Calculated properties

We ran GGA-PBE on orthorhombic Sr2Si (Pnma) (-0.75% biaxial strain in the (010) plane) and found that its strain energy per atom is 0.867 meV atom⁻¹ and its average of the two in-plane principal stresses (tension taken as positive) is -0.394 GPa.

When rhombohedral RbGeI3 (R3m) is calculated with PET-OMat-S (machine-learned potential), the average volume per atom is 46.4 Å³/atom. In the lab, RbGeI3 (Pm-3m) shows a volume of 43.07 Å³/atom (diffraction).

When TlAlF₄ (No. 140) (biaxially strained by +1.5% in the (110) plane) is calculated with GGA-PBE, the hole effective mass (harmonic mean over directions) is 1.299 m0.

When Ge₃Si₇ (No. 8) (shear strain of +1.5% between the [001] and [010] directions) is calculated with Tersoff (force field), the strain energy per atom is 0.705 meV atom⁻¹ and the shearing stress is 0.725 GPa.

When CuO (No. 131) is calculated with r2SCAN meta-GGA, the electronic density of states near the Fermi level (within about 0.2 eV) is 0.551 states/eV per atom and the average Fermi velocity is 2.973 10⁵ m/s.

We ran DFT-LDA on Bi₂Te (No. 164) (remark: doubtful) and found that its electronic density of states near the Fermi level (within about 0.4 eV) is 0.520 states/eV per atom.

When S (No. 154) (at 1 gigapascals) is calculated with PBE+D3(BJ), the average volume per atom is 21.9 Å³/atom. Experimentally, S (Fddd) at ambient pressure has a volume of 26.15 Å³/atom (293 K, diffraction).

We ran PET-MAD-S 1.6+D3(BJ) (machine-learned potential) on Ge₃N₄ (No. 159) and found that its E_form is -0.24 eV per atom. In the lab, Ge3N4 (phase not stated) shows a formation enthalpy of -0.0933 eV/atom.

We ran GGA-PBE on Co₂SnBi (No. 4) (at 4 gigapascals) and found that its lattice parameter a is 5.126 Å, its unit-cell parameter b is 5.098 Å, its c lattice constant is 5.282 Å, its D_calc is 10.90 g cm⁻³, its mean nearest-neighbour distance is 2.578 Å and its ⟨d⟩ from the Sn site to its 13 NNs is 2.987 Å.

We ran GGA-PBEsol on LiBiO₃ (No. 167) and found that its E_form is -1.21 eV per atom.

We ran HSE06@PBE on CaCd₂P₂ (No. 164) and found that its calculated band-gap energy is 1.50 eV. In experiments on it, the band gap is 1.58 eV (powder, photoluminescence).

We ran GGA-PBE on Pb3C2Ge (I-4m2) and found that its average volume per atom is 23.7 Å³/atom.